PET-MAD-S 1.6 (machine-learned potential) run on (10-10) beta-polonium surface, film thickness 6.9 Å finished: γ_surf = 0.25 J/m²
r2SCAN run on (11-20) LaNiO6I surface (#149), film thickness 7.8 Å finished: ionization potential (IP) = 5.82 eV
r2SCAN-L run on LaVO3 (lanthanum vanadium trioxide) (#167) (remark: not the ground state) finished: DOS near EF (about ±0.4 eV) = 0.473 states/eV per atom, spin polarization near the Fermi level = 99.82 %, highest spin magnetic moment among all atomic sites = 1.769 μ_B; vs lab value: LaVO3 (distorted perovskite, Pnma): ordered moment = 1.3 μB (for V, neutron scattering)
PBEsol run on CuAgGa4As2Te4 (#21) (remark: doubtful: it relaxed to a cell whose proportions differ from the given one's by over 8%) finished: bulk modulus B0 = 58 GPa
rVV10 run on GeS (germanium(II) sulfide) (#63) finished: DOS near EF (about ±0.4 eV) = 0.115 states/eV per atom
LDA run on Ta3NbV intermetallic (#12), (100) surface plane, film thickness 13.2 Å finished: DOS near EF (about ±0.2 eV) = 1.512 states/eV per atom
LDA run on In2Ga5PAs6 (#8), Ge-for-As substitution (site 1 of 6), sublattice concentration 1/18 (remark: doubtful: it includes the strain energy of another functional's geometry) finished: substitutional energy = 1.00 eV
PBEsol+DMFT run on Zr2CrZn intermetallic (#123), (110) surface plane, film thickness 4.6 Å finished: largest local d moment surviving at long times in the paramagnet = 2.295 μ_B, maximum instantaneous local moment of a d shell = 3.022 μ_B
SevenNet-l3i5 (machine-learned potential) run on MgLaPd2Ge2 (P-3m1), (10-10) surface, 11.2 Å film finished: γ_surf = 1.11 J/m²
r2SCAN run on CrAu12In3 intermetallic (#123), Ag-for-In substitution (site 1 of 2), sublattice concentration 1/6 finished: cell length a = 4.119 angstrom, cell parameter along the c axis = 16.93 angstrom, average distance from the dopant site to its 12 nearest neighbors = 2.939 angstrom, ΔV/V (per-atom volumes) = -0.618 %
r2SCAN+D4 run on InAl4As4Sb (R3m), neutral As-on-Sb antisite, 40-atom cell, from the pure elements finished: formation energy = -0.88 eV
PBEsol run on (101) D8m pentavanadium trisilicide surface, film thickness 10.4 Å finished: DOS near EF (about ±0.2 eV) = 0.765 states/eV per atom
BEEF-vdW run on Pt4CuAl7 intermetallic (#160) finished: DOS near EF (about ±0.4 eV) = 0.388 states/eV per atom
r2SCAN+D3(BJ)-ATM run on orthorhombic silicon(IV) selenide (#72), vanadium-for-Si substitution, sublattice concentration 1/12 finished: calculated largest gap near EF = 0.990 eV, calculated energy gap between occupied and unoccupied states = 0.990 eV; vs lab value: undoped SiSe2 (phase not stated): band gap = 2.4 eV
TM run on Ni3AuIn2 intermetallic (#187), neutral antisite In on the Ni sublattice, 36-atom cell, μi = μi(pure element) (remark: doubtful: it includes the strain energy of another functional's geometry) finished: formation energy = 0.33 eV
rVV10 run on SnPtS2Te2 (#156), Cl-for-S substitution (site 1 of 2), sublattice concentration 1/8 (remark: doubtful: it relaxed to a cell whose proportions differ from the given one's by over 8%) finished: substitutional energy = -0.71 eV
TM run on RuAl2 (I4/mmm), Cd substituting for Ru, 1 in 16 (remark: doubtful: it includes the strain energy of another functional's geometry) finished: substitutional energy = 3.23 eV
r2SCAN+rVV10 run on niobium tungsten telluride NbWTe4 (#164), neutral Nb vacancy, 48 atoms/cell finished: average outward breathing displacement of the defect's nearest neighbours = 0.030 angstrom
HISS run on stannite CZGeS, Sn-for-S substitution, 12.5% Sn doping finished: calculated largest gap near EF = 0.447 eV, calculated energy gap between occupied and unoccupied states = 0.447 eV; vs lab value: undoped Cu2ZnGeS4 (stannite, I-42m): band gap = 2.25 eV (300 K, direct)
rev-vdW-DF2 run on Ru3RhAl4 (P4/mmm), (110) surface, 10.5 Å film finished: WF = 5.02 eV
GFN1-xTB (tight binding) run on NbW3S6Se2 (#187), neutral W self-interstitial, 36 atoms/cell finished: DOS near EF (about ±0.4 eV) = 0.331 states/eV per atom
HSE06 run on Zr3Fe2Cu (P4/mmm), (101) surface, 8.9 Å film finished: DOS near EF (about ±0.2 eV) = 0.488 states/eV per atom
r2SCAN run on (010) Ba2RuO2Se2 surface (#12), film thickness 4.0 Å finished: electron affinity = 3.10 eV
HSE06 run on ZrCo4P2 (P42/mnm), (001) surface, 3.5 Å film finished: highest spin magnetic moment among all atomic sites = 1.871 μ_B